DFT results

ordered Cu3Sn0.5Ge0.5 [Pmm2] by DFT (r2SCAN) => cell volume per atom 13.2 Å^3/atom
Ba(SeH)I [C2/m] by r2SCAN+rVV10 => cell volume per atom 34.6 Å^3/atom
YV4Fe8 [I4/mmm] by DFT (r2SCAN) => cell volume per atom 13.6 Å^3/atom
Sr2Ag17 [R-3m] by DFT (r2SCAN) => cell volume per atom 20.0 Å^3/atom
ZnBeS2 [Pmn21] by DFT (r2SCAN) => cell volume per atom 16.9 Å^3/atom
ordered Zr3In0.75Al0.25 [P4/mmm] by DFT (r2SCAN) => cell volume per atom 21.9 Å^3/atom
HfTiMnRh [P4mm] by DFT (r2SCAN) => cell volume per atom 15.0 Å^3/atom
Nb2NiSe2S4 [C2/m] by r2SCAN+rVV10 => cell volume per atom 20.2 Å^3/atom
C9H10BrNO4S [P-1] by r2SCAN+rVV10 => cell volume per atom 10.4 Å^3/atom
C6H4FeN3O4S [P-1] by r2SCAN+rVV10 => cell volume per atom 11.7 Å^3/atom; vs expt.: volume = 12.53 Å³/atom (200 K, diffraction)
RbBe2AsH2 [Cmcm] by DFT (r2SCAN) => cell volume per atom 17.1 Å^3/atom
Na4Mn3USe8 [R-3m] by DFT (r2SCAN) => cell volume per atom 23.0 Å^3/atom